Computed values

Formula	Symmetry	Case	Functional	Remark	Result	lab value
USbTe	P4/nmm	-	r2SCAN	-	mean atomic volume 29.3 Å^3/atom	volume = 28.15 Å³/atom (diffraction)
BaZnCdGa2	#44	on the lattice of BaZnInGa2	PET-OMAD-S (machine-learned potential)	-	bulk modulus B_0 45 GPa	-
Fe11Si	#65	at 9 GPa	SevenNet-0 (machine-learned potential)	-	mean atomic volume 10.9 Å^3/atom	-
Ni2S3	#166	at 4.5 GPa	N12	-	DOS near E_F (about ±0.2 eV) 0.386 states/eV per atom	-
C10H6Cl2AuI4N2	#2	-	r²SCAN+D3(BJ)	-	formation energy -0.02 eV/atom	-
MoCr2Ge	#40	-	SevenNet-0 (machine-learned potential)	-	mean atomic volume 13.2 Å^3/atom	-
L21 MnCo2Ge	-	+1.6% biaxial strain in the (001) plane, other dimensions held	PBEsol	-	net magnetization 1.25 μB per atom	unstrained MnCo2Ge (Fm-3m): saturation moment per atom = 1.232 μB
AlB6N7	#146	-	GFN1-xTB (tight binding)	-	bulk modulus B_0 113 GPa	-
Zr3MoC4	#166	-	HSE06	-	mean atomic volume 12.1 Å^3/atom	-
Nb2Pd3Ag	#99	-	SevenNet-0 (machine-learned potential)	-	formation energy -0.20 eV/atom	-
BaRuPF	#129	-1% uniaxial strain along [100]	r2SCAN	-	DOS near E_F (about ±0.2 eV) 0.230 states/eV per atom; E_strained − E_unstrained 0.749 meV per atom; longitudinal stress in uniaxial tension (+) or compression (−) -1.210 GPa	-
LiFeBr2I2	#5	+0.75% biaxial strain in the (001) plane	HSE06	-	longest center-to-vertex distance in the I coordination polyhedron 2.817 Å; strain along the (001) plane normal -0.479 %	-
Hf5PbSe8	#12	-	rVV10	-	DOS near E_F (about ±0.4 eV) 0.486 states/eV per atom	-
Ba2Ca2Zn2AsPBi2	Cm	at 4.5 GPa	PBEsol	-	theoretical bandgap 0.00 eV	-
ordered LiBr0.5I0.5	#123	-	PBEsol	-	crystallographic density D_x 3.956 g/cm^3; average nearest-neighbor distance 2.839 Å; a-axis lattice constant 4.040 Å; c-axis length 5.677 Å; mean Li-site bond distance (CN = 6) 2.851 Å	-
β-PbO	#57	+2.4% biaxial strain in the (100) plane	r²SCAN+rVV10	doubtful	hole conductivity effective mass (directional harmonic mean) 2.153 m_e	-